Computed values

Q: What does DFT (r2SCAN) give for HeBa3C6 in R-3m, rhombohedral?
A: The energy of formation is 0.37 eV/atom.

Task: estimate the DFT (r2SCAN) result for Sr2IrSiSe6 in P-1, triclinic.
Answer: energy of formation -1.19 eV/atom

Q: What does r2SCAN+rVV10 give for KCu2Cl4F in P-1?
A: The energy of formation is -1.38 eV/atom.

Task: estimate the DFT (r2SCAN) result for TiW4SiB2 in I4/mcm, tetragonal.
Answer: computed band gap 0.00 eV

Task: estimate the DFT (r2SCAN) result for the ordered AgThNTe0.5Se0.5 (001) surface in P4/nmm, tetragonal (remark: may be polar).
Answer: surface energy 1.39 J/m2

Q: What does DFT (r2SCAN) give for Th8PaNi18Ir27 in P6/mmm, hexagonal?
A: The bulk modulus is 242 GPa.

Task: estimate the DFT (r2SCAN) result for FeAl2 in Fddd, orthorhombic (ISPIN = 1).
Answer: computed band gap 0.36 eV

Task: estimate the DFT (r2SCAN) result for HfFe3As4 in Pm, monoclinic.
Answer: largest atomic moment 2.90 μB, magnetisation 0.00 T, size of the spin polarisation at Fermi level 0.00 % and lead of parallel spins over the best other order -53 meV per magnetic atom

Task: estimate the DFT (r2SCAN) result for Al2Ge2O7 in P-1.
Answer: mean linear thermal expansion at 300 K in the full quasi-harmonic approximation by r2SCAN 5.8 10⁻⁶/K and share of the positive part of the expansion at 300 K that modes with a negative Grüneisen parameter cancel, by r2SCAN 0.00 %

Q: What does DFT (r2SCAN) give for Ba2CaMgSi2 in Pmc21, orthorhombic?
A: The net moment is 0.00 μB/atom.

Q: What does r2SCAN+rVV10 give for MgAlSb in P-3m1, trigonal?
A: The net moment is 0.00 μB/atom.

Q: What does DFT (r2SCAN) give for Cs35Au36 in P-6m2, hexagonal?
A: The net moment is 0.00 μB/atom.

Task: estimate the r2SCAN+rVV10 result for CoAlCrBSe6 in P-1.
Answer: volume 20.7 Å³/atom

Q: What does r2SCAN+U give for copper metasilicate in P21/c, monoclinic?
A: The volume is 11.1 Å³/atom.
As measured, CuSiO3 (R-3) has a volume of 15.50 Å³/atom (diffraction).

Q: What does DFT (r2SCAN) give for Sr2MnCrAsO3 in P4/nmm, tetragonal?
A: The largest atomic moment is 3.78 μB, the magnetisation is 0.00 T and the lead of parallel spins over the best other order is -275 meV per magnetic atom.

Task: estimate the r2SCAN+rVV10 result for tetrafluorosilane in I-43m, cubic.
Answer: energy of formation -3.40 eV/atom